Computed values

ZrTiO4 (P2/c), +1% biaxial strain in the (010) plane by GGA-PBE → volume 13 Å³/atom
Pb5C4Ge (P3m1) by rVV10 → volume 22 Å³/atom
NiFe intermetallic (P4mm), -1.5% biaxial strain in the (001) plane by PET-OMat-S (machine-learned potential) → volume 11 Å³/atom; vs lab value: unstrained NiFe (P4/mmm): volume 11.49 Å³/atom (diffraction)
SiO2 (P6522), +1.5% uniaxial strain along [0001] by GGA-PBEsol → volume 18 Å³/atom; vs lab value: unstrained SiO2 (P3221): volume 12.56 Å³/atom (diffraction)